Calculated properties

Task: estimate the GAM result for Cd4SSe2Te (P-4m2).
Answer: lowest optical phonon at the zone centre (negative if imaginary) 36.66 cm⁻¹

Task: estimate the HISS+SOC result for MgHg4STe4 (I-4m2, tetragonal).
Answer: calculated smallest direct gap 0.603 eV

Task: estimate the HSE06 hybrid DFT result for Mn2RuC6As6 (P-31m, trigonal).
Answer: formation energy 1.21 eV/atom

Task: estimate the CHGNet 0.3.0 (machine-learned potential) result for titanium(IV) telluride (Fd-3m, cubic).
Answer: lowest optical phonon at the zone centre (negative if imaginary) -50.70 cm⁻¹

Q: What does HSE06 hybrid DFT give for CsKAs2O4 (C2, monoclinic) (constrained to the CsKSb2O4 lattice)?
A: The calculated band gap is 3.66 eV.

Task: estimate the r2SCAN meta-GGA result for CaMg5P4 (P-3m1, trigonal).
Answer: static dielectric constant 17.0

Task: estimate the PET-OMat-S (machine-learned potential) result for Hg3ZnSTe3 (Amm2).
Answer: formation energy -0.20 eV/atom

Q: What does HSE06 hybrid DFT give for Ir2CdAl (P4/mmm, tetragonal)?
A: The elastic Debye temperature is 354.9 K.

Q: What does r²SCAN+D4 give for NaCuC2 (P4/mmm, tetragonal) (biaxial ε∥ = -1%, (110) plane) (remark: doubtful)?
A: The mean electronic relative permittivity is 4.731 and the long-wavelength refractive index (mean over directions) is 2.175.

Q: What does r2SCAN meta-GGA give for ZrNbSn (I4/mmm, tetragonal)?
A: The density of states within about 0.2 eV of the Fermi level is 0.522 states/eV per atom.

Task: estimate the r²SCAN+D3(BJ) result for germanium ditelluride (P21/c, monoclinic) (1.5 GPa) (remark: without LO-TO splitting).
Answer: highest zone-center phonon frequency 243 cm-1

Q: What does r2SCAN meta-GGA give for B3N2P (Imm2, orthorhombic) (biaxial ε∥ = -1.5%, (100) plane)?
A: The calculated smallest direct gap is 1.111 eV.

Q: What does PET-OMat-S (machine-learned potential) give for Hf2NbAu (P4/mmm, tetragonal)?
A: The volume is 19.8 Å³/atom.

Q: What does SOGGA give for CaCuO2 (P4/mmm, tetragonal) (biaxial ε∥ = +2%, (100) plane) (remark: without LO-TO splitting)?
A: The highest zone-center phonon frequency is 641 cm-1.
Experiment gives CaCuO2 (infinite-layer, P4/mmm) a highest zone-centre phonon of 573 cm⁻¹ (film, 300 K, infrared reflectivity).

Task: estimate the HSE06 hybrid DFT result for FrTlInCl3 (Cmmm, orthorhombic).
Answer: calculated band gap 3.17 eV

Task: estimate the r2SCAN meta-GGA result for Ta3W2Ru (P3m1, trigonal).
Answer: phonon-limited resistivity at 300 K 9.3 μΩ cm